Calculated properties

According to DFT (r2SCAN), IrRh2Al4 (space group Cmmm) has a volume per atom of 14.7 Å³/atom.
According to PET-OMat-S (machine-learned potential), NiFe (space group No. 141) has a volume per atom of 11.3 Å³/atom. In experiments on NiFe (P4/mmm), the volume is 11.49 Å³/atom (diffraction).
At the DFT (LDA) level, NaCuZnSnS$_{4}$ (space group No. 82) shows a volume per atom of 21.0 Å³/atom.
At the DFT (r2SCAN) level, YAg (space group R-3m) shows a volume per atom of 23.8 Å³/atom. In the lab, YAg (Pm-3m) shows a volume of 23.52 Å³/atom (diffraction).
At the SevenNet-0 (machine-learned potential) level, Ba$_{4}$In$_{4}$As$_{3}$P (space group No. 6) shows a volume per atom of 32.9 Å³/atom.
At the DFT (r2SCAN) level, Sc$_{8}$AsPS$_{4}$ (space group No. 38) shows a volume per atom of 19.1 Å³/atom.
According to hybrid DFT (HSE06), BaPdTe (space group No. 43) has a volume per atom of 29.4 Å³/atom.
At the r2SCAN+rVV10 level, ordered GaSe$_{0.75}$S$_{0.25}$ (space group No. 12) shows a volume per atom of 23.8 Å³/atom.
According to DFT (PBEsol), YbHBr (space group No. 129) has a volume per atom of 18.6 Å³/atom.
According to DFT (r2SCAN), Mg$_{2}$Y$_{2}$Pd$_{8}$Sn$_{3}$Pb (space group No. 8) has a volume per atom of 18.4 Å³/atom.
According to PET-OMAD-S (machine-learned potential), SrRhSn (space group No. 129) has a volume per atom of 25.1 Å³/atom.
At the rVV10 level, rhombohedral Ag₂RhCl₆ (silver rhodium chloride) (space group R3̄, No. 148) shows a volume per atom of 22.6 Å³/atom.
According to hybrid DFT (HSE06), In$_{4}$AlP$_{3}$Sb$_{2}$ (space group No. 44) has a volume per atom of 28.0 Å³/atom.
At the hybrid DFT (HSE06) level, MgZn$_{2}$F$_{6}$ (space group No. 162) shows a volume per atom of 11.3 Å³/atom.
According to DFT (PBEsol), Zr$_{4}$CN$_{2}$ (space group No. 74) has a volume per atom of 13.9 Å³/atom.
At the DFT (r2SCAN) level, TiCoAgAl (space group P4mm) shows a volume per atom of 14.2 Å³/atom.
According to DFT (PBEsol), GeO$_{2}$ (space group No. 33) has a volume per atom of 15.6 Å³/atom. Measurements on GeO2 (P42/mnm) find a volume of 9.26 Å³/atom (diffraction).
According to DFT (PBEsol), BeZnGe2As4 (space group C2) has a volume per atom of 21.0 Å³/atom.
At the r2SCAN+SOC level, PtGaAl$_{4}$ (space group No. 141) shows a volume per atom of 17.5 Å³/atom.
According to DFT (LDA), A15 Nb3Sn (space group Pm-3n) has a volume per atom of 17.7 Å³/atom. When it is measured, the volume is 18.33 Å³/atom (diffraction).
At the MACE-MPA-0 (machine-learned potential) level, Sr$_{2}$GaSbP (space group No. 11) shows a volume per atom of 30.5 Å³/atom.
According to DFT (r2SCAN), InZr$_{5}$N$_{4}$ (space group No. 12) (remark: doubtful) has a volume per atom of 14.8 Å³/atom.
According to DFT (PBEsol), NiAu$_{5}$ (space group No. 12) has a volume per atom of 16.0 Å³/atom.
According to DFT (r2SCAN), KLaSn$_{2}$O$_{6}$ (space group No. 121) has a volume per atom of 13.3 Å³/atom.
At the rev-vdW-DF2 level, In5GaSe6 (space group Cm) shows a volume per atom of 29.0 Å³/atom.
According to SCAN+rVV10, Bi2Te3 (space group Cm) has a volume per atom of 34.9 Å³/atom. Experimentally, Bi2Te3 (R-3m) has a volume of 33.95 Å³/atom (diffraction).
At the PET-OMAD-S (machine-learned potential) level, Zr2Zn3 (space group Fdd2) shows a volume per atom of 17.1 Å³/atom.
According to PET-OMat-S (machine-learned potential), V$_{3}$Ru$_{4}$Zn (space group No. 166) has a volume per atom of 13.6 Å³/atom.
At the PET-OMAD-S (machine-learned potential) level, IrPTe (space group No. 29) shows a volume per atom of 18.4 Å³/atom.
According to DFT (r2SCAN), Y2Ta3NbGe4 (space group C222) has a volume per atom of 19.4 Å³/atom.
At the r2SCAN+rVV10 level, Hf$_{3}$RhCo$_{2}$Al$_{3}$ (space group No. 189) shows a volume per atom of 15.6 Å³/atom.
At the MACE-MPA-0 (machine-learned potential) level, Pt6Ag2Zn (space group Fmmm) shows a volume per atom of 15.8 Å³/atom.